Simulation summary

r²SCAN gives TcIr [Pmma] a calculated band gap of 0.00 eV.

HSE06 predicts that Nb3RbO8 [Cmcm, no. 63] has a calculated band gap of 4.09 eV.

r²SCAN predicts that In2LiSbO6 [R3, no. 146] has a calculated band gap of 2.40 eV.

HSE06 gives Sr2Ba2As2O [I4/mmm, no. 139] a calculated band gap of 1.21 eV.

HSE06 with spin-orbit coupling gives InCuSi2As4 [I-4, no. 82] a calculated band gap of 1.31 eV.

r²SCAN predicts that ordered LiSb0.5As0.5 [P2_12_12_1, no. 19] (spin-restricted) has a calculated band gap of 0.00 eV.

DD-r²SCANH with spin-orbit coupling gives TlZnMoO5H [Pnma, no. 62] a calculated band gap of 4.76 eV.

r²SCAN gives CuPt2Ge3 [P-4m2, no. 115] a calculated band gap of 0.00 eV.

r²SCAN+D4 predicts that Ta2BiSe4 [R-3m, no. 166] has a calculated band gap of 0.00 eV.

HSE06 gives HfCaBr6 [P-31m, no. 162] a calculated band gap of 3.77 eV.

r²SCAN gives Nb2MgH4 [R-3m, no. 166] a calculated band gap of 0.00 eV.

r²SCAN gives Na4AlGe [P4/nmm] a calculated band gap of 0.00 eV.

HSE06 gives CuCoK2H6 [I4/mmm, no. 139] a calculated band gap of 2.03 eV.

HSE06 gives CuNa2As [Cmcm, no. 63] a calculated band gap of 1.28 eV.

Measurements on MoO3 (Pnma) find a band gap of 2.8 eV (powder, diffuse reflectance). HSE06 gives ε-molybdic anhydride a calculated band gap of 3.32 eV.

r²SCAN predicts that PtK4H6 [R-3m, no. 166] has a calculated band gap of 0.00 eV.